Calculated properties

PET-OMat-S (machine-learned potential) gives SnPbNSb in P3m1 a Hill shear modulus of 8.01 GPa, a Hill Young's modulus EH of 22.47 GPa, an elastic stiffness coefficient c11 of 78.77 GPa, an elastic stiffness coefficient c12 of 40.08 GPa, an elastic stiffness coefficient c13 of 14.48 GPa and an elastic stiffness coefficient c33 of 59.98 GPa.

WC predicts that rock-salt LaS in Fm-3m has an electronic density of states near the Fermi level (within about 0.2 eV) of 0.529 states/eV per atom and a ⟨vF⟩ of 7.500 10⁵ m/s.

DFT (PBE) predicts that ordered Sc0.25Ga0.25Al0.5N in Pm (+1.6% biaxial strain in the (001) plane, other dimensions held) has a lowest ω_opt(Γ) (< 0 if imaginary) of 153.8 cm-1, a direction-averaged optical dielectric constant of 5.628 and a zero-frequency electronic refractive index (directional average) of 2.372.

PBE+U predicts that Mn2Ag6O7 in P2/c has a V/N of 15.0 Å³ per atom.

TPSS predicts that willemite-II trisilicon tetranitride in I-43d has a V/N of 9.7 Å³ per atom. Measurements on Si3N4 (P63/m) find a volume of 10.40 Å³/atom (295 K, diffraction).

DFT (PBEsol) predicts that AuPd in R-3m (-1.5% biaxial strain in the (10-10) plane) has a V/N of 15.5 Å³ per atom.

optB88-vdW gives ordered ZnSe0.5Te0.5 in Pmc2_1 (remark: doubtful: it includes the strain energy of another functional's geometry) an E − E(P3m1 ordering) of -12.17 meV atom⁻¹.

PET-OMat-S (machine-learned potential) gives β-GaInO3 (+0.8% biaxial strain in the (001) plane) a V/N of 13.0 Å³ per atom. When unstrained GaInO3 (P63/mmc) is measured, the volume is 11.42 Å³/atom (diffraction).